Calculated properties

| crystal | space group | system | expt. | functional | remark | result |
|---|---|---|---|---|---|---|
| malayaite (CaSnSiO5) | - | - | - | BEEF-vdW | - | isotropic shear modulus 46.0 GPa; isotropic Young's modulus 121 GPa; isotropic Poisson's ratio 0.314; elastic constant C11 154 GPa; elastic constant C12 64.9 GPa; elastic constant C13 53.8 GPa |
| Cs2HgSn3S8 | No. 19 | geometry optimized at the r²SCAN+rVV10 level | band gap 2.72 eV (orthorhombic) | r2SCAN0 | - | calculated least direct gap 3.51 eV |
| Na7Co2O6 | No. 15 | - | - | r2SCAN+D3 | - | formation energy -1.48 eV per atom |
| C-type lutetia | - | - | band gap 5.5 eV | HSE06+D3 | - | calculated least direct gap 5.41 eV |
| Ag5IO6 (silver orthoperiodate) | No. 167 | - | band gap 1.4 eV (optical) | DFT (PBE) | - | calculated band gap 0.11 eV |
| α-iron(III) oxide | No. 167 | - | band gap 2.1 eV (300 K) | BEEF-vdW | - | calculated band gap 0.79 eV |
| inyoite (CaB3O3(OH)5·4H2O) | - | - | - | DFT (r2SCAN) | - | cohesive energy 4.57 eV per atom |
| Na3Si17 | Fd-3m | - | Debye temperature 575 K (type-II clathrate, calorimetric, heat capacity) | optB86b-vdW | - | longitudinal speed of sound 7.76 km/s; transverse speed of sound 4.45 km/s; Debye temperature 541 K |
| Mo5Ge3 | No. 193 | - | - | DFT (r2SCAN) | - | lattice constant a 7.419 Å; lattice constant c 5.108 Å |
| calcite-type GaBO3 | R-3c | - | volume 8.53 Å³/atom (100 K, diffraction) | vdW-DF3-opt2 | - | volume 8.7 Å³ per atom |
| rock-salt PbSe | Fm-3m | on the r2SCAN+rVV10 structure | band gap 0.27 eV (halite) | GLLB-SC | - | calculated band gap 0.90 eV |
| schafarzikite (FeSb2O4) | - | - | - | hybrid DFT (HSE06) | in its own antiferromagnetic order | magnetic moment 0.00 μB per atom |